DFT results

## intermetallic HfIr in Cmcm, element: H
DFT (r2SCAN) results
mean hydrogen binding energy in the H-filled host: 0.18 eV

## intermetallic Y₂Ni₉Be₈ in R3̄m
DFT (r2SCAN) results
computed E_gap: 0.00 eV

## C₄O₂S₄ in P2₁/c
r2SCAN+D4 results
V/N: 17.4 Å3/atom
observed: volume = 17.27 Å³/atom (293 K, diffraction)

## intermetallic Ti₃CoBe₂Al₃ in P6̄2m
DFT (r2SCAN) results
mass density: 4.10 g/cm3
energy above the lowest-energy combination of other phases: 19 meV atom⁻¹
cohesive energy (E_coh): 4.53 eV atom⁻¹
electronic DOS g(E_F): 0.34 per eV per atom

## yttrium chromium oxide (Y₃CrO₆) in R3, double counting: following, kelvin: 600
PBEsol+DMFT at 600 K, paramagnetic results
maximum single-axis long-lived local moment of the paramagnetic phase from DMFT: 2.9 μB
largest DMFT instantaneous local moment m_inst along the spin quantisation axis: 3.08 μB

## manganese aluminum telluride (MnAl₂Te₄) in I4̄2m
DFT (r2SCAN) results
magnetic moment: 0.00 μB per atom

## sodium nickel palladium fluoride (Na₂NiPdF₆) in Pc
r2SCAN+U results
formation energy: -2.32 eV atom⁻¹

## Cs₂PdBr₃Cl in Amm2, compare: mixture
RPBE against the same mixture results
RPBE formation energy with respect to the mixture of competing phases: -125 meV atom⁻¹

## ordered K₀.₅Li₀.₅F in I4̄2d
r2SCAN+rVV10 results
magnetic moment: 0.00 μB per atom

## magnesium iron oxide (Mg₅Fe₆O₁₁) in C2
hybrid DFT (HSE06) results
band gap narrowing due to parallel spin alignment (HSE06): 0.45 eV
HSE06 band gap in the ferromagnetic state: 2.18 eV

## CsLuMo2O8 in P-3m1
hybrid DFT (HSE06) results
computed E_gap: 5.58 eV

## lanthanum digermanide (LaGe₂) in P3̄m1
DFT-PBEsol results
V/N: 23.2 Å3/atom

## rubidium nickel oxide (Rb₃NiO₃) in C2/m
DFT (r2SCAN) results
computed smallest direct gap: 1.09 eV

## potassium chromium fluoride (KCrF₆) in R3̄
DFT (r2SCAN) results
V/N: 13.7 Å3/atom

## intermetallic LaMg₄Pt₂ in P4₂/mnm
DFT-PBE results
V/N: 21.4 Å3/atom

## Li2FeO3 in P-1
PBEsol+DMFT at 600 K results
relative spectral weight of the magnetic ions at the poorer edge of that gap: 40 %

## lithium cadmium arsenide (LiCd₄As₃) in Cm
DFT (r2SCAN) results
V/N: 24.0 Å3/atom

## Ti5Sn4 in P63/mcm
DFT (r2SCAN) results
magnetic moment: 0.10 μB per atom

## ScOF in Pmmn
rev-vdW-DF2 results
computed E_gap: 4.52 eV

## Li2BeCl4 in I-42m
DFT-PBE results
mass density: 1.74 g/cm3
energy above the lowest-energy combination of other phases: -2 meV atom⁻¹
cohesive energy (E_coh): 3.52 eV atom⁻¹

## Tl3AlF6 in I4/mmm
DFT (r2SCAN) results
mass density: 7.02 g/cm3
energy above the lowest-energy combination of other phases: 65 meV atom⁻¹
cohesive energy (E_coh): 4.18 eV atom⁻¹

## ordered Ba₀.₅Sr₀.₅S in P4/nmm
r2SCAN+rVV10 results
V/N: 30.1 Å3/atom

## Bi3O4Cl in P4/mmm
DFT-PBE results
magnetic moment: 0.00 μB per atom

## lithium hexafluoromanganate(IV) (Li₂MnF₆) in P4₂/mnm
r2SCAN+U results
remark: the magnetic order is undecided
largest atomic magnetic moment: 2.50 μB
J_s: 0.38 T
energy gain of the FM state over the most stable alternative spin configuration: 0.0 meV per magnetic atom

## cerium tantalum oxide (CeTa₂O₆) in P1̄
DFT-PBE results
mass density: 7.65 g/cm3
energy above the lowest-energy combination of other phases: 54 meV atom⁻¹
cohesive energy (E_coh): 7.32 eV atom⁻¹

## C4O2N4S2 in C2/m
r2SCAN+D4 results
V/N: 14.9 Å3/atom

## potassium sodium niobium oxide (KNa₂NbO₄) in I4̄2m
DFT (r2SCAN) results
computed E_gap: 4.88 eV

## Eu2ScO3Cl in P4/nmm
DFT-PBE results
largest atomic magnetic moment: 6.71 μB
J_s: 1.39 T
energy gain of the FM state over the most stable alternative spin configuration: 0.3 meV per magnetic atom

## manganese cobalt phosphide (MnCoP) in P6̄2m
DFT-PBE results
magnetic moment: 1.01 μB per atom
observed: MnCoP (Pnma): saturation moment per atom = 1 μB (approximate)

## holmium iridium beryllium silicide (HoIr₂BeSi) in I4mm
DFT-PBE results
V/N: 15.7 Å3/atom

## intermetallic Zr₅MnGa₃ in P6₃/mcm
DFT (r2SCAN) results
V/N: 19.4 Å3/atom

## intermetallic V₂Mo in Fmmm
DFT (r2SCAN) results
computed E_gap: 0.00 eV